Calculated properties

We ran DFT-PBEsol on CsCl-type rhodium aluminide and found that its V/N is 13.1 Å3/atom. When ordered In0.5Ga0.5P (space group P3m1) (biaxial ε_∥ = +0.8%, (0001) plane) is calculated with PBE+D3, the V/N is 23.6 Å3/atom. We ran DFT-PBEsol on LiCu7O4 (space group C2/m) and found that its V/N is 12.4 Å3/atom. When indium (space group I4/mmm) is calculated with DFT-PBEsol, the V/N is 25.9 Å3/atom. Experimentally, it has a volume of 25.49 Å³/atom (diffraction). When NaHg2 (space group Fd-3m) (at 2.5 GPa) is calculated with MACE-MPA-0 (machine-learned potential), the V/N is 25.0 Å3/atom. Measurements on NaHg2 (P6/mmm) at ambient pressure find a volume of 23.58 Å³/atom (diffraction). When SiO2 (space group P6222) (+1% biaxial strain in the (10-10) plane) is calculated with MACE-MPA-0 (machine-learned potential), the V/N is 14.1 Å3/atom. In experiments on unstrained SiO2 (P6222), the volume is 13.23 Å³/atom (diffraction). When Fe3NiO4 (space group Pmmm) (-2% biaxial strain in the (001) plane) is calculated with PET-OMat-S (machine-learned potential), the V/N is 10.2 Å3/atom. When ordered Ga1.5Al0.5O3 (space group R3) (biaxial ε_∥ = +1%, (0001) plane) is calculated with GFN1-xTB (tight binding), the V/N is 10.5 Å3/atom.